1. trigonal ordered In₀.₇₅Ga₀.₂₅Se in No. 156, -1% uniaxial strain along [0001]: PET-OMAD-S+D3(BJ) (machine-learned potential) volume per atom 26.1 Å3/atom
2. rhombohedral AlO₃V in No. 161, no spin: DFT (PBE) volume per atom 9.3 Å3/atom
3. trigonal ordered Cd₁.₅Mg₀.₅CoO₃ in No. 157: PET-OMat-S (machine-learned potential) (remark: not the ground state) elastic stiffness constant C44 23.22 GPa, νH 0.381, polycrystalline longitudinal elastic wave velocity vl 5.034 km s⁻¹, speed of sound (shear waves, polycrystal) 2.204 km s⁻¹, elastic-constant Debye temperature TD 303.4 K
4. cubic ordered Ba₀.₅Ca₀.₅ZrO₃ in No. 225: PBEsol+U νH 0.261, polycrystalline longitudinal elastic wave velocity vl 7.371 km s⁻¹, speed of sound (shear waves, polycrystal) 4.190 km s⁻¹, elastic-constant Debye temperature TD 572.6 K
5. rhombohedral ordered Ge₁.₅Si₁.₅N₄ in No. 166, +1.2% uniaxial strain along [1-100]: DFT (PBEsol) lattice parameter a 5.700 angstrom, lattice parameter c 13.82 angstrom, ρ 5.346 g cm⁻³, ⟨dNN⟩ 1.841 angstrom, minimum first-shell coordination distance d_min of N 1.777 angstrom, distance from nitrogen to the furthest atom in its first coordination sphere 1.999 angstrom
6. monoclinic BeCd₂HgSe₄ in No. 6: DFT (PBE) formation energy per atom -0.51 eV/atom
7. AuO2F6 in P-1, -3% uniaxial strain along [100]: rev-vdW-DF2 volume per atom 12.8 Å3/atom; vs experiment: unstrained AuO2F6 (P-1): volume 13.27 Å³/atom (diffraction)
8. trigonal Al₃CoRh₄ in No. 156: DFT (PBE) calculated E_gap 0.00 eV
9. PdNiAg2 in Pmmm, -0.8% biaxial strain in the (010) plane: DFT (PBE) (remark: doubtful) D(E) averaged from about 0.2 eV below to about 0.2 eV above EF 0.946 states/eV per atom, spin polarization ratio near the Fermi energy -54.49 %
10. orthorhombic ordered Si₀.₅Ge₀.₂₅Sn₀.₂₅ in No. 25, +4.5% shear strain between [100] and [001]: PET-MAD-S 1.6 (machine-learned potential) strain energy 7.586 meV atom⁻¹, shear component of the stress tensor 2.223 GPa
11. orthorhombic Mo₃TaW₄ in No. 65: DFT (PBEsol) calculated E_gap 0.00 eV
12. hexagonal O₂Ti in No. 180, +2% biaxial strain in the (10-10) plane, other dimensions held: optB88-vdW (remark: doubtful) direction-averaged hole mass mh (harmonic mean) 1.713 m0; vs experiment: unstrained O2Ti (anatase, I41/amd): hole mass 0.8 m_e (298 K)